When TaBi2VO10 (Amm2) is calculated with PBE (remark: doubtful), the electronic DOS in a window of about ±0.4 eV centered on the Fermi energy is 0.124 states/eV per atom.
We ran PBE on full-Heusler MnCo2Sb (remark: doubtful) and found that its electronic DOS in a window of about ±0.2 eV centered on the Fermi energy is 0.419 states/eV per atom and its spin polarisation near the Fermi level is 4.42 %.
When fluorite-type nickel disilicide ((110) biaxial strain, ε = +3%) is calculated with GFN1-xTB (tight binding), the atomic volume is 15 Å³ per atom. Experimentally, unstrained NiSi2 (Fm-3m) has a volume of 13.17 Å³/atom (diffraction).
We ran PBEsol on orthorhombic ordered Hf0.25Ti0.75Si2 (Amm2) ((100) biaxial strain, ε = -1%) and found that its atomic volume is 14 Å³ per atom.
When hexagonal AgK5S3 (P-62m) ((0001) biaxial strain, ε = +1%) is calculated with PBE, the calculated band-gap energy is 1.1 eV.
We ran PBEsol on α-gallium phosphate (+4.5% shear, axes [1-100] and [0001]) and found that its calculated band-gap energy is 4.5 eV. Experimentally, unstrained GaPO4 (P3121) has a band gap of 7.1 eV.
When rhombohedral ordered Mg0.5Zn0.5O (R3m) is calculated with PET-MAD-S 1.6 (machine-learned potential), the atomic volume is 12 Å³ per atom.
When α-LiAlO2 (R-3m) (-2.4% biaxial strain in the (0001) plane) is calculated with PBEsol, the unit cell dimension a is 2.736 Å, the lattice parameter c is 14.27 Å, the volumetric mass density is 3.550 g/cm3, the average nearest-neighbour interatomic distance is 1.935 Å, the shortest O–neighbor distance in the first coordination shell is 1.890 Å and the longest center-to-vertex distance in the O coordination polyhedron is 2.072 Å. In the lab, unstrained LiAlO2 (α, R-3m) shows a = 2.799, c = 14.18 Å and a density of 3.401 g/cm³.
We ran PBE on LiMgPt4 (P-6) (+3.6% biaxial strain in the (0001) plane, other dimensions held) and found that its electronic DOS in a window of about ±0.2 eV centered on the Fermi energy is 0.560 states/eV per atom, its strain-induced change in total energy is 43.08 meV/atom and its ⟨σ∥⟩ (tension positive) is 11.06 GPa.
When monoclinic In4BP5 (Cm) ((001) biaxial strain, ε = -1%) is calculated with LAK, the calculated band-gap energy is 0.9 eV.
When orthorhombic Sn2PbBaO6 (Amm2) ((001) plane strained biaxially by +3%, remaining dimensions unchanged) is calculated with PBE, the average nearest-neighbour interatomic distance is 2.219 Å, the shortest Ba–neighbor distance in the first coordination shell is 2.919 Å and the longest center-to-vertex distance in the Ba coordination polyhedron is 3.121 Å.
When rhombohedral ordered Sc0.8In0.2N (R-3m) ((0001) biaxial strain, ε = +1.5%) is calculated with PBEsol, the relative change in the (0001) interplanar spacing is -0.737 %.
We ran r2SCAN on orthorhombic ordered In0.5Al0.5As0.25Sb0.75 (Imm2) (at 2 GPa) and found that its calculated band-gap energy is 0.0 eV.
We ran PBEsol on tetragonal WRbN2F (P4/mmm) and found that its formation energy is -0.8 eV atom⁻¹.
When trigonal Al7Pt3MoW (P312) ((11-20) biaxial strain, ε = -3%) is calculated with r2SCAN, the relative change in the (11-20) interplanar spacing is 3.421 %.
When K2Pd3Se4 (Fddd) is calculated with PBEsol, the formation energy is -0.7 eV atom⁻¹.
We ran MACE-MPA-0 (machine-learned potential) on tetragonal lithium gallium telluride (LiGaTe2) (P4/mmm) and found that its formation energy is -0.3 eV atom⁻¹.
We ran PBE on trigonal Co7MgO8 (P3m1) (uniaxially strained by +0.75% along [0001]) (remark: not the ground state) and found that its magnetic moment is 1.3 μ_B/atom.
When tetragonal SnTiSr2O6 (P4/mmm) is calculated with PBE, the formation energy is -2.6 eV atom⁻¹.
When cubic Ag3CuCl4 (P-43m) is calculated with B3LYP, the calculated band-gap energy is 1.8 eV.
When δ-WN (P-6m2) (+0.8% uniaxial strain along [1-100]) is calculated with AM05, the electronic DOS in a window of about ±0.2 eV centered on the Fermi energy is 0.513 states/eV per atom and the ⟨vF⟩ is 7.042 10⁵ m/s.
We ran PBE+D4 on AuCuBr2 (P-4m2) (remark: without LO-TO splitting) and found that its highest optical phonon frequency at Γ is 159 1/cm.
We ran PBE on cubic Ru3ZrC (Pm-3m) (at 4 GPa) and found that its electronic DOS in a window of about ±0.2 eV centered on the Fermi energy is 0.287 states/eV per atom.
We ran PBEsol on NbMoCo4 (F-43m) and found that its atomic volume is 12 Å³ per atom.
When orthorhombic bismuth trifluoride ((001) biaxial strain, ε = +1%) is calculated with PET-OMAD-S+D3(BJ) (machine-learned potential), the atomic volume is 13 Å³ per atom. In experiments on unstrained BiF3 (Fm-3m), the volume is 12.09 Å³/atom (295 K, diffraction).
When monoclinic ordered Si0.5Ge2.5N4 (Pm) ((001) biaxial strain, ε = +0.8%) is calculated with PBE, the atomic volume is 13 Å³ per atom.
When Ca2HfRuO6 (C2/m) is calculated with MACE-MPA-0 (machine-learned potential), the softest optical mode frequency at q = 0 (negative if unstable) is 98.54 1/cm.
We ran EAM (force field) on hcp magnesium (P6_3/mmc) ((0001) biaxial strain, ε = +2%) and found that its strain-induced change in total energy is 5.052 meV/atom and its ⟨σ∥⟩ (tension positive) is 1.740 GPa.
When monoclinic Se5Te (C2) ((010) biaxial strain, ε = -1.5%) is calculated with PBE+D3(BJ), the strain-induced change in total energy is 2.854 meV/atom and the ⟨σ∥⟩ (tension positive) is -1.183 GPa.
When tetragonal ordered Sc0.5Al0.5N (P4/mmm) is calculated with GW (G0W0@PBE), the calculated direct band gap is 1.755 eV.
When trigonal CrMo7N8 (P3m1) ((0001) biaxial strain, ε = +1.2%) is calculated with PBEsol, the calculated band-gap energy is 0.0 eV.
We ran PBEsol on rhombohedral ordered Ti0.5Zr0.5O2 (R-3m) and found that its atomic volume is 10 Å³ per atom.